Computed values

Q: What does HSE06@PBE give for rhombohedral ordered Ga0.5Al0.5N [No. 160] (P = 1.5 GPa)?
A: The calculated electronic band gap is 4.09 eV.

As measured, RuSi (P213) has a band gap of 0.31 eV (activated resistivity).
Q: What does HSE06 hybrid DFT give for FeSi-type RuSi (remark: doubtful: the step to a band edge, which was taken from another method's bands, may not hold here)?
A: The calculated electronic band gap is 0.66 eV.

Q: What does HSE06 hybrid DFT give for trigonal ordered Sc0.5Ga0.5N [No. 156] (same cell size and shape as ScInN2)?
A: The calculated electronic band gap is 2.47 eV.

In the lab, GaP (F-43m) shows a band gap of 2.27 eV (zincblende, 300 K).
Task: estimate the GW (G0W0@PBE) result for zinc-blende GaP.
Answer: calculated electronic band gap 1.99 eV